According to r2SCAN+U, CuMn2NaO6 (space group R3) has a volume per atom of 12 Å^3/atom.

At the DFT-r2SCAN level, Ba2TiVS6 (space group P-3m1) shows a calculated minimum direct band gap of 0.27 eV.

At the DFT-HSE06 level, iron carbonate (space group C2/c) shows a redshift of the HSE06 gap E_g upon FM alignment of the moments of 0.06 eV and a FM-state bandgap (HSE06) of 3.65 eV.

According to DFT-HSE06, CdK2O6Se2 (space group R-3m) has a formation energy per atom of -1.3 eV atom⁻¹.

At the DFT-r2SCAN level, Rh13Cu2 (space group I4/mmm) shows a volume per atom of 13 Å^3/atom.

At the HSEsol level, orthorhombic thallium fluoride (space group Pbcm) shows a calculated minimum direct band gap of 4.01 eV and a ρ of 8.62 g cm⁻³. When it is measured, the density is 8.2 g/cm³.

At the DFT-PBEsol level, Rb2S5Tl8 (space group P1) shows a volume per atom of 30 Å^3/atom.

According to r2SCANh, La2MoO6 (space group I-42m) has a volume per atom of 16 Å^3/atom. As measured, it has a volume of 14.85 Å³/atom (diffraction).